{"compound": "tetragonal HfTiV2Pd12", "space_group": "I4/mmm", "method": "PBEsol", "remark": "doubtful: the average over energy may be far from the value at the Fermi level itself, and can even change the other way", "spin polarization P close to the Fermi level [%]": 70.75}
{"compound": "orthorhombic Sc4Ru3Pd", "space_group": "Cmmm", "method": "r2SCAN", "density of states N(E) averaged over approximately E_F ± 0.4 eV [states/eV per atom]": 0.547}
{"compound": "hexagonal Al4SiC4", "method": "LDA", "calculated band gap [eV]": 1.11, "measured": "band gap = 2.5 eV (hexagonal wurtzite-type Al4SiC4, phase modulated spectroscopic ellipsometry)"}
{"compound": "K2UO4", "space_group": "I4/mmm", "method": "HSE06", "calculated minimum direct band gap [eV]": 4.140, "m_h* (harmonic average over directions) [mₑ]": 4.255}
{"compound": "rhombohedral Co3Pt2Al3", "space_group": "R-3m", "method": "r2SCAN+rVV10", "density of states N(E) averaged over approximately E_F ± 0.2 eV [states/eV per atom]": 0.489, "spin polarization P close to the Fermi level [%]": -42.90, "maximum site-projected spin moment [μ_B]": 1.938}
{"compound": "tetragonal Ta4VW5", "space_group": "P4/mmm", "method": "HSE06", "formation energy from the elements [eV atom⁻¹]": -0.08}
{"compound": "tetragonal CoPt12Li3", "space_group": "P4/mmm", "method": "SOGGA", "density of states N(E) averaged over approximately E_F ± 0.4 eV [states/eV per atom]": 0.779, "spin polarization P close to the Fermi level [%]": -18.96, "maximum site-projected spin moment [μ_B]": 1.968}
{"compound": "hexagonal Y3FeIn5", "space_group": "P-62m", "method": "WC", "remark": "not the ground state", "net spin moment [μB/atom]": 0.17}
{"compound": "orthorhombic Cs2Te3", "space_group": "Cmc2_1", "method": "HSE06@PBE", "calculated band gap [eV]": 1.09}
{"compound": "ludlockite PbFe4As10O22", "system": "biaxial ε_∥ = +0.5%, (001) plane", "method": "rVV10", "remark": "not the ground state", "min. optical phonon freq. at Γ (imag. as negative) [cm^-1]": 36.11}
{"compound": "BTe", "space_group": "Fmm2", "system": "+1.12% shear strain between [010] and [100]", "method": "r2SCAN+rVV10", "remark": "doubtful", "m_h* (harmonic average over directions) [mₑ]": 0.278}
{"compound": "orthorhombic Ag3GeTe4", "space_group": "Pmn2_1", "method": "SevenNet-l3i5 (machine-learned potential)", "formation energy from the elements [eV atom⁻¹]": -0.09}
{"compound": "monoclinic C6H4INO", "space_group": "P2_1", "method": "HSE06+D3(BJ)", "calculated band gap [eV]": 2.06}
{"compound": "tetragonal HgPbSe", "space_group": "P4/nmm", "method": "PBEsol", "remark": "doubtful", "reflectivity R(λ = 589 nm) [%]": 58.37, "n(589 nm)": 5.253, "extinction coefficient at 589 nm": 3.372, "extinction coefficient at 193 nm": 1.393}
{"compound": "cubic Nb4GaO8", "space_group": "F-43m", "method": "MACE-MPA-0 (machine-learned potential)", "formation energy from the elements [eV atom⁻¹]": -2.25}
{"compound": "ZnGa2S2TeSe", "space_group": "P1", "system": "+1.6% uniaxial strain along [001]", "method": "PBEsol", "calculated band gap [eV]": 1.45}
{"compound": "tetragonal Cr2Co8In5Ga", "space_group": "I4/mmm", "method": "SevenNet-0 (machine-learned potential)", "remark": "doubtful: it relaxed to a cell whose proportions differ from the given one's by over 8%", "min. optical phonon freq. at Γ (imag. as negative) [cm^-1]": -30.19}
{"compound": "orthorhombic Ta5Mo", "space_group": "Cmmm", "system": "under 4 GPa", "method": "r2SCAN-L", "density of states N(E) averaged over approximately E_F ± 0.2 eV [states/eV per atom]": 1.117}
{"compound": "monoclinic ZrSnPtSe3Te3", "space_group": "Cm", "system": "biaxial ε_∥ = +2.4%, (100) plane", "method": "SG4", "density of states N(E) averaged over approximately E_F ± 0.4 eV [states/eV per atom]": 0.277}
{"compound": "orthorhombic Nb2WReS8", "space_group": "Pmm2", "system": "in the Nb2WReSe8 lattice", "method": "PBEsol", "density of states N(E) averaged over approximately E_F ± 0.4 eV [states/eV per atom]": 0.481, "maximum site-projected spin moment [μ_B]": 0.000}
{"compound": "monoclinic Cu9Zn2", "space_group": "C2/m", "method": "r2SCAN", "formation energy from the elements [eV atom⁻¹]": -0.05}
{"compound": "tetragonal AlTi4W5", "space_group": "P4/mmm", "method": "SevenNet-0 (machine-learned potential)", "remark": "doubtful: it relaxed to a cell whose proportions differ from the given one's by over 8%", "bulk modulus B_0 [GPa]": 199}
{"compound": "monoclinic Mo3VS7Te", "space_group": "Pm", "method": "r2SCAN+D3(BJ)", "formation energy from the elements [eV atom⁻¹]": -0.94}
{"compound": "triclinic Ag2CdZn3Ga2S8", "space_group": "P1", "system": "uniaxial strain ∥ [010]: -1.5%", "method": "HSEsol", "calculated band gap [eV]": 2.53}